crystal, space group, system, theory, result, measured
tetragonal Rb2SnTe5, "I4/mcm, tetragonal", -, r2SCAN+rVV10, ρ 5.28 g/cm^3; ΔE vs. competing phases -25 meV atom⁻¹; cohesive energy of the solid 2.87 eV per atom, Rb2SnTe5 (tetragonal): density = 5.31 g/cm³ (X-ray density)
orthorhombic ScPdZn(130), "Cmcm, orthorhombic", -, r²SCAN, work function Φ 3.77 eV, -
rhombohedral Sb2AsTe, "R-3m, rhombohedral", -, r2SCAN+rVV10, elastic shear modulus 11 GPa; Young's modulus 31 GPa, -
cubic Ru2CrGe, "Fm-3m, cubic", -, r²SCAN, average volume per atom 13.3 Å3/atom, -
ZnInGaSe4, I-4, -, r2SCANh, average volume per atom 25.6 Å3/atom, -
orthorhombic tin(II) oxide (SnO), "Pmn21, orthorhombic", -, r2SCAN+rVV10, average volume per atom 19.0 Å3/atom, SnO (P4/nmm): volume = 17.48 Å³/atom (diffraction)
trigonal Hf2CoCuGe2, "P3m1, trigonal", -, r²SCAN, ρ 11.05 g/cm^3; ΔE vs. competing phases 13 meV atom⁻¹; cohesive energy of the solid 5.43 eV per atom; DOS at EF 0.11 per eV per atom, -
orthorhombic Ba4P2O, "Cmce, orthorhombic", -, r2SCAN+rVV10, ρ 4.74 g/cm^3; ΔE vs. competing phases -14 meV atom⁻¹; cohesive energy of the solid 4.41 eV per atom, -
tetragonal Bi2CdO2Se2, "P42/nmc, tetragonal", -, "strained cells' levels (r2SCAN, without spin-orbit coupling)", electron deformation potential 4.4 eV, -
trigonal trigermanium tetranitride (Ge3N4), "P31c, trigonal", (0001)-oriented surface, r²SCAN, γ_surf 2.11 J m-2, -
inverse spinel magnesium thioindate, "Imma, orthorhombic", -, r²SCAN, ρ 4.07 g/cm^3; ΔE vs. competing phases -7 meV atom⁻¹; cohesive energy of the solid 3.66 eV per atom, "MgIn2S4 (spinel, Fd-3m): density = 4.132 g/cm³ (X-ray density)"
In2Te2S, Cc, -, r2SCAN+rVV10, compression modulus 23 GPa, -